## AlB2-type hafnium diboride (P6/mmm, hexagonal), [11-20] axis strained uniaxially by +3%
HSE06 results
cell volume per atom: 10.1 Å³ per atom
measured: unstrained HfB2 (P6/mmm): volume 9.90 Å³/atom (diffraction)

## AgCaScF6 (P3, trigonal)
PET-MAD-S 1.6 (machine-learned potential) results
C44: 51.42 GPa
VRH Poisson's ratio: 0.326
polycrystalline P-wave velocity: 5.765 km/s
isotropic aggregate VS: 2.926 km/s
elastic Debye temperature θD: 430.9 K

## FeRhCoSi (F-43m, cubic), [001] axis strained uniaxially by +1%
HSE12s results
cell volume per atom: 12.5 Å³ per atom

## methane (I-43m, cubic)
rVV10 results
remark: without LO-TO splitting
ω_max(Γ): 3066 cm-1

## ordered K0.5Na0.5TaO3 (Fm-3m, cubic)
MGGAC results
remark: doubtful
hole conductivity effective mass (directional harmonic mean): 1.530 m_0

## Pt2NiAl3 (R3m, rhombohedral), (11-20) biaxial strain, ε = +0.5%
BLYP results
DOS within ~0.2 eV of EF: 0.460 states/eV per atom

## Te3SeO8 (C2, monoclinic), external pressure of 2 GPa
HSE06 results
remark: without LO-TO splitting
ω_max(Γ): 852 cm-1

## KCuTe (P63/mmc, hexagonal)
HSE06 results
calculated bandgap energy: 1.67 eV

## LaRuBiO6 (P312)
PBEsol results
remark: without LO-TO splitting
ω_max(Γ): 664 cm-1

## GaCl2Br (C2/m), at 1.5 GPa
PBEsol+D3(BJ) results
cell volume per atom: 25.5 Å³ per atom

## B8 magnesium telluride, (11-20) biaxial strain, ε = -1.5%
r²SCAN results
static dielectric constant: 17.3
measured: unstrained MgTe (β, wurtzite, P63mc): static permittivity 6.1

## Cs3KMoWO8 (P3m1)
PBEsol results
cell volume per atom: 21.5 Å³ per atom

## VW2Mo5 (I4/mmm)
HSE06 results
E_f: -0.07 eV/atom

## LaMgAg (I4/mmm, tetragonal)
PBEsol results
ρ(300 K): 69.6 μΩ cm

## NaSr2O6I (R-3, rhombohedral)
r²SCAN results
crystal density: 5.184 g/cm³
mean nearest-neighbour distance: 2.050 angstrom
a: 5.816 angstrom
cell parameter along the c axis: 13.82 angstrom
avg. NN distance at the Na site (6 neighbors): 2.263 angstrom

## GeZr3C3Sn (Amm2)
PBEsol results
DOS within ~0.2 eV of EF: 0.360 states/eV per atom

## CsCdSb (P4/nmm)
PET-MAD-S 1.6 (machine-learned potential) results
G_VRH: 11.07 GPa
Hill Young's modulus EH: 27.89 GPa
C11: 40.61 GPa
C12: 9.36 GPa
C13: 11.47 GPa
C33: 29.50 GPa

## Ga4P3As (P3m1), -0.5% biaxial strain in the (11-20) plane
HISS results
calculated lowest direct band-gap energy E_dir: 2.119 eV

## MgTiZn2 (Fm-3m, cubic)
PBEsol results
remark: doubtful: two programs disagree under PBEsol
electron-phonon coupling strength λ: 0.170

## ordered Hg0.8Zn0.2S0.4Se0.6 (Imm2, orthorhombic)
r2SCAN+SOC results
cell volume per atom: 26.3 Å³ per atom

## La2RhAu (R3m, rhombohedral)
WC results
E_f: -0.63 eV/atom

## HfSn2GeO8 (Cmm2)
PET-OMat-S (machine-learned potential) results
cell volume per atom: 11.9 Å³ per atom

## MnTe (Cmc21), +1.6% uniaxial strain along [100]
MACE-MPA-0 (machine-learned potential) results
remark: doubtful
strain energy per atom: 0.811 meV per atom
axial stress under uniaxial loading (tensile positive): 0.495 GPa

## CsAlSe2 (Ama2, orthorhombic), using the CsAlTe2 cell parameters
RS-DDH results
calculated bandgap energy: 4.42 eV